r2SCAN meta-GGA gives Ir<sub>3</sub>Cu (space group #187) (remark: without LO-TO splitting) a highest Γ-point phonon frequency of 240 cm⁻¹. DFT (PBEsol) gives cadmium thiogallate (CdGa<sub>2</sub>S<sub>4</sub>) (remark: without LO-TO splitting) a highest Γ-point phonon frequency of 359 cm⁻¹. In the lab, it shows a highest zone-centre phonon of 363 cm⁻¹ (single crystal, room-temperature Raman).